revPBE+D3(BJ) predicts that Al substituting for Si (site 3 of 3) in Ge3Si3N8 [Pm] (1 in 6) (remark: doubtful: the moment doesn't fit the electron count, so bands are partly filled on this k-mesh) has a net spin magnetic moment per cell of 0.551 μ_B and a largest local magnetic moment (spin contribution) of 0.232 μ_B. PBE predicts that hexagonal ordered Ge$_{1.5}$Sn$_{1.5}$PN$_{3}$ [P$\bar{6}$] (remark: doubtful: the cell and its end members may not have kept one structure) has an energy of mixing ΔE$_{mix}$ (reference states: Ge$_{3}$Sn$_{3}$N$_{8}$ and Ge$_{3}$Sn$_{3}$P$_{8}$, both in space group P$\bar{6}$) of 124.2 meV atom⁻¹. RPBE gives α-iron a DOS within ~0.4 eV of E$_{F}$ of 0.957 states/eV per atom, an electron spin polarization in an energy window around E$_{F}$ of 22.31 % and a largest local magnetic moment (spin contribution) of 2.298 μ_B. Measurements on it find an ordered moment of 2.22 μB (bcc, for Fe, polarised neutron diffraction). HSE06@PBE predicts that zinc-blende magnesium selenide has a theoretical E$_{g}$ of 3.56 eV. In the lab, MgSe (F-43m) shows a band gap of 4.05 eV (zinc blende, 300 K). r²SCAN gives a neutral vacant Si site (VSi) (next to 4 Ge) in trigonal ordered Ge$_{0.5}$SiSn$_{0.5}$C [P3m1] (36-atom cell, from the pure elements) a formation energy E$_{f}$ of -0.62 eV. PBEsol predicts that a (010) slab of orthorhombic NbPt$_{2}$ [Immm] (4.0 Å film) has a WF of 5.44 eV. r²SCAN gives a (110) slab of cubic Li$_{2}$AuGa [F$\bar{4}$3m] (8.7 Å film) a DOS within ~0.2 eV of E$_{F}$ of 0.267 states/eV per atom. PBE+D3 gives a substitutional I impurity at the S site (IS) in tetragonal CuBS$_{2}$ [I$\bar{4}$2d] (1 in 16) a net spin magnetic moment per cell of 1 μ_B and a largest local magnetic moment (spin contribution) of 0.352 μ_B. HSE06@PBE gives trigonal Hf$_{2}$Si$_{3}$C$_{5}$ [P3m1] a theoretical maximum bandgap in the neighbourhood of the Fermi energy of 2.059 eV and a theoretical ε(lowest unoccupied) − ε(highest occupied) of 2.059 eV. PBEsol gives a substitutional S impurity at the Sb site (SSb) in trigonal In$_{3}$P$_{2}$Sb [P3m1] (1 in 4) a lattice parameter a of 4.289 Å, a unit-cell edge length c of 10.49 Å, a doped-site bond distance d$_{avg}$, averaged over the 4 nearest neighbours of 2.653 Å and a per-atom volume change ΔV/V$_{0}$ of -1.627 %. PET-MAD-S 1.6 (machine-learned potential) predicts that tetragonal WSO$_{2}$ [P4/mmm] (remark: doubtful: the cell and its end members may not have kept one structure) has an energy of mixing ΔE$_{mix}$ (reference states: WO$_{3}$ and WS$_{3}$, both in space group Pm$\bar{3}$m) of 9.460 meV atom⁻¹. mBJ gives neutral Sn on the Si site (SnSi) in orthorhombic ordered Sn$_{0.5}$Si$_{0.5}$O$_{2}$ [Cmmm] (24-atom cell) a theoretical maximum bandgap in the neighbourhood of the Fermi energy of 3.896 eV and a theoretical ε(lowest unoccupied) − ε(highest occupied) of 3.896 eV. revPBE predicts that a (101) slab of tetragonal diiron boride [I4/mcm] (8.0 Å film) has a total magnetic moment per atom of 1.25 μB per atom. PBEsol+D3(BJ) gives a (001) slab of high-temperature clinoenstatite (magnesium metasilicate) (7.4 Å film) an EA of 3.36 eV. PBE predicts that NbRu2Al [Fm-3m] has a volume per atom of 14.8 Å^3/atom. As measured, it has a volume of 14.43 Å³/atom (diffraction). PBE gives Ga10AlInP10As2 [P1] a theoretical E$_{g}$ of 0.57 eV. PBEsol gives TlVO3 [Pbcm] a volume per atom of 16.3 Å^3/atom. PBEsol predicts that a (001) slab of α-cesium perrhenate (11.0 Å film) has a VBM depth below vacuum of 7.45 eV. PBEsol predicts that Sn substituting for Ta in TaTi3Si4 [Pmmm] (1 in 4) has a lattice parameter a of 3.624 Å, a lattice parameter b of 4.330 Å, a unit-cell edge length c of 7.524 Å, a doped-site bond distance d$_{avg}$, averaged over the 12 nearest neighbours of 2.864 Å and a per-atom volume change ΔV/V$_{0}$ of 1.966 %. r²SCAN gives a (11$\bar{2}$0) slab of rhombohedral ordered AlP$_{0.4}$As$_{0.6}$ [R3m] (4.0 Å film) an EA of 3.62 eV. PBEsol gives a (110) slab of β-yttrium pyrosilicate [C2/m] (10.7 Å film) an EA of 2.08 eV. BLYP predicts that a neutral N vacancy in TaMoN2 [P-3m1] (36-atom cell, from the pure elements) (remark: doubtful: it includes the strain energy of another functional's geometry) has a formation energy E$_{f}$ of 1.90 eV. PBE gives tetragonal LaCuSbO [P4/nmm] a DOS within ~0.2 eV of E$_{F}$ of 0.323 states/eV per atom. LAK predicts that tetragonal CZTS [I$\bar{4}$2m] has a theoretical maximum bandgap in the neighbourhood of the Fermi energy of 0.599 eV and a theoretical ε(lowest unoccupied) − ε(highest occupied) of 0.599 eV. r²SCAN predicts that a substitutional As impurity at the S site (AsS) in tetragonal silicon disulfide (25% As) (remark: doubtful) has a theoretical ε(lowest unoccupied) − ε(highest occupied) of 0.777 eV. PBE gives a (110) slab of tetragonal niobium phosphide [I4$_{1}$md] (8.2 Å film) (remark: doubtful: so small a gap may close between the k-points) a theoretical E$_{g}$ of 0.02 eV. In experiments on bulk NbP (non-centrosymmetric tetragonal, I41md), the band gap is 0 eV (metallic, no gap). SevenNet-0+D3(BJ) (machine-learned potential) predicts that monoclinic In$_{5}$AlSb$_{6}$ [Cm] has an E$_{f}$ of -0.04 eV atom⁻¹. PBE gives orthorhombic TiNiGeSi [Pmn2$_{1}$] (remark: doubtful: it includes the strain energy of another functional's geometry) an E$_{f}$ of -0.36 eV atom⁻¹. PBE+D3(BJ) gives Mo₃ReSe₈ [Pmm2] a DOS within ~0.4 eV of E$_{F}$ of 0.230 states/eV per atom. PBE gives a neutral vacant Te site (VTe) in rhombohedral silver aluminum telluride [R$\bar{3}$m] (52-atom cell) (remark: doubtful) a DOS within ~0.4 eV of E$_{F}$ of 0.245 states/eV per atom. EAM (force field) gives CoAgCu3 [Imm2] (remark: doubtful: it relaxed to a cell whose proportions differ from the given one's by over 8%) a lowest zone-center optical phonon frequency (negative if imaginary) of 86.73 1/cm. r²SCAN gives the (001) surface of B20 PtAl [P213] (4.9 Å film) (remark: doubtful: it includes the strain energy of another functional's geometry) a specific surface energy of 1.53 J/m².